DFT results

formula & symmetry & system & functional & remark & result & lab value \\
\hline
OZn & F-43m & +2.4% uniaxial strain along [001] & rSCAN & - & strain energy 1.360 meV per atom; uniaxial stress (tension positive) 1.556 GPa & - \\
orthorhombic GeS & - & -0.8% uniaxial strain along [001] & LDA & doubtful: it relaxed to a cell whose proportions differ from the given one's by over 8% & lowest optical phonon frequency at Γ (imaginary shown as negative) 53.51 cm-1 & - \\
LuNbS4 & C2/c & - & SevenNet-l3i5+D3(BJ) (machine-learned potential) & - & Debye temperature Θ$_{D}$ from the average sound velocity 283.6 K & - \\
CuO & R3m & - & PBEsol & without LO-TO splitting & highest phonon wavenumber at q = 0 (without LO–TO splitting) 446 cm-1 & CuO (monoclinic (tenorite), C2/c): highest zone-centre phonon = 625 cm⁻¹ (powder, 300 K, Raman spectroscopy) \\
BaNi$_{2}$Si & Pmmn & - & vdW-DF-cx & - & computed band gap 0.00 eV & - \\
CdCo$_{6}$In$_{2}$Sc$_{3}$ & C2/m & - & PBEsol & without LO-TO splitting & highest phonon wavenumber at q = 0 (without LO–TO splitting) 268 cm-1 & - \\
Al$_{4}$CuSi & R-3m & - & PET-OMat-S (machine-learned potential) & - & atomic volume 17.0 Å3/atom & - \\
Heusler Co$_{2}$ScSn & - & - & PBEsol & - & net magnetization 0.26 μB/atom & saturation moment per atom = 0.255 μB (at 4.2 or 5 K) \\
SrPbSO6 & P312 & - & r2SCAN & - & atomic volume 13.4 Å3/atom & - \\
BrF$_{2}$Na & P6$_{3}$/mmc & at 16 GPa & HSE06 & - & computed minimum direct energy gap 2.176 eV & - \\
A15 V3Au & Pm-3n & -2.4% biaxial strain in the (001) plane & MACE-MPA-0 (machine-learned potential) & without LO-TO splitting & highest phonon wavenumber at q = 0 (without LO–TO splitting) 233 cm-1 & - \\
CN & Pnnm & +1% uniaxial strain along [010] & r2SCAN & - & atomic volume 6.2 Å3/atom & - \\